At the r²SCAN level, MgCuGa (space group P4/nmm, no. 129) shows an energy of formation of -0.14 eV per atom.
At the r²SCAN+rVV10 level, BiOI (space group R-3m) shows an energy of formation of -0.97 eV per atom.
At the r²SCAN+D4 level, HfAsI (space group P21/m) (no spin) shows an energy of formation of -0.83 eV per atom.
According to r²SCAN, Ba2TaN3 (space group C2/c) has an energy of formation of -1.32 eV per atom.
According to r²SCAN, Tc2Pd4N (space group P3m1) has an energy of formation of -0.01 eV per atom.
At the r²SCAN level, Li3Pt2Sb2 (space group R-3m, no. 166) (spin-unpolarized) shows an energy of formation of -0.63 eV per atom.
According to r²SCAN+D4, hafnium trisulfide (space group P21/m, no. 11) has an energy of formation of -1.39 eV per atom.
According to r²SCANh, NaNbMoO6 (space group P21, no. 4) has an energy of formation of -2.42 eV per atom.
According to r²SCAN+rVV10, Ac2O2Te (space group I4/mmm) has an energy of formation of -3.32 eV per atom.
At the r²SCAN level, WPd4Pt4 (space group I4/mmm, no. 139) shows an energy of formation of -0.18 eV per atom.
At the r²SCAN level, YbAl3 (space group Pm-3m) shows an energy of formation of -0.39 eV per atom. When it is measured, the formation enthalpy is -130 kJ/mol (give or take 0.021, by direct calorimetry).
According to GGA-PBEsol, Th2SbTe5 (space group Amm2, no. 38) has an energy of formation of -0.90 eV per atom.
According to r²SCAN+rVV10, Li3TlTiSe4 (space group P-43m, no. 215) has an energy of formation of -1.16 eV per atom.
At the r²SCAN level, CaMg4Ag2Ge2 (space group P4/mmm) shows an energy of formation of -0.34 eV per atom.
According to optB86b-vdW, rubidium germanium bromide (space group R3m, no. 160) has an energy of formation of -1.10 eV per atom.
At the r²SCAN+rVV10 level, La5Ge3N (space group P63/mcm) shows an energy of formation of -1.09 eV per atom.